Computed values

| Formula | Space group | System | Functional | Result | experimental value |
|---|---|---|---|---|---|
| ZnCu2Pd6 | Fmmm, No. 69 | - | PBEsol | formation enthalpy -0.20 eV atom⁻¹ | - |
| Sn2VHfS8 | P3m1, No. 156 | antiferromagnetic order between adjacent (10-10) planes | r2SCAN+D3(BJ) | density of states within about 0.4 eV of the Fermi energy 0.228 states/eV per atom; maximum local spin moment 1.249 Bohr magnetons | - |
| ZrSe2O6 | P-3m1, No. 164 | under biaxial strain of -3% in the (0001) plane | MACE-MPA-0+D3(BJ) (machine-learned potential) | cell volume per atom 16.0 Å³ per atom | - |
| BiIn3Cu2 | Fmm2, No. 42 | - | PBEsol | wavenumber of the lowest-lying optical phonon at the Brillouin zone centre (negative if imaginary) 63.14 cm^-1 | - |
| BiIrTi6 | Pm-3, No. 200 | under 3 GPa | MGGAC | density of states within about 0.2 eV of the Fermi energy 0.942 states/eV per atom | - |
| tantalum pentoxide (Ta2O5) | I4/mmm, No. 139 | - | PBEsol | cell volume per atom 14.1 Å³ per atom | Ta2O5 (Pmmm): volume = 12.73 Å³/atom (diffraction) |
| GaRuMg | Amm2, No. 38 | - | vdW-DF-cx | formation enthalpy -0.21 eV atom⁻¹ | - |
| SnZnAsP | I212121, No. 24 | - | HSE06 | cell volume per atom 24.0 Å³ per atom | - |